formula	symmetry	system	measured	method	result
Bi2HfSrSb4	P4/mmm, #123	at 3 GPa	-	PBEsol	lattice constant a 5.097 Å; lattice constant c 8.003 Å; density 9.353 g/cm³; mean distance to the nearest neighbour 3.185 Å; shortest distance from Bi to its first shell of neighbours 3.126 Å; longest distance from Bi to its first shell of neighbours 4.001 Å
BeSiN2	P-6m2	-	BeSiN2 (wurtzite, P63mc): density = 3.24 g/cm³ (calculated from lattice parameters, X-ray)	PBE	lattice constant a 2.928 Å; lattice constant c 5.210 Å; density 2.795 g/cm³; mean distance to the nearest neighbour 1.690 Å; shortest distance from Be to another atom 1.690 Å
SnSi4	Cm	-	-	PBEsol	lattice constant a 6.908 Å; lattice constant b 3.999 Å; lattice constant c 16.54 Å; density 3.391 g/cm³; mean distance to the nearest neighbour 2.393 Å; β of the conventional cell 97.92 °
V6Rh7Ga16	Fm-3m	-	-	PBE	lattice constant a 12.13 Å
NiIrSi4	R-3m, #166	at 2.5 GPa	-	PBEsol	lattice constant a 3.903 Å; lattice constant c 19.15 Å; density 7.163 g/cm³; mean distance to the nearest neighbour 2.354 Å; mean distance from the Ir site to its 8 nearest neighbours 2.424 Å
BeZnSeTe	P3m1	-0.75% biaxial strain in the (0001) plane	-	PBE	lattice constant a 3.992 Å; lattice constant c 6.635 Å; density 5.095 g/cm³; mean distance to the nearest neighbour 2.353 Å; shortest distance from Be to its first shell of neighbours 2.242 Å; longest distance from Be to its first shell of neighbours 2.454 Å
tetragonal lanthanum carbide	-	at 8 GPa	LaC2 (CaC2 type, I4/mmm) at ambient pressure: a = 3.934, c = 6.572 Å (297 K, neutron diffraction); LaC2 (tetragonal, I4/mmm) at ambient pressure: density = 5.29 g/cm³ (298 K)	PBE	lattice constant a 3.833 Å; lattice constant c 6.467 Å; density 5.695 g/cm³; mean distance to the nearest neighbour 1.724 Å; shortest distance from C to its first shell of neighbours 1.293 Å; longest distance from C to its first shell of neighbours 1.293 Å
Co6ZrGe6	P6/mmm, #191	+1.6% biaxial strain in the (11-20) plane	unstrained Co6ZrGe6 (P6/mmm): a = 5.061, c = 7.808 Å (diffraction), density = 8.45 g/cm³	LDA	lattice constant a 4.995 Å; lattice constant c 7.735 Å; density 8.868 g/cm³; mean distance to the nearest neighbour 2.433 Å; shortest distance from Co to its first shell of neighbours 2.399 Å; longest distance from Co to its first shell of neighbours 2.591 Å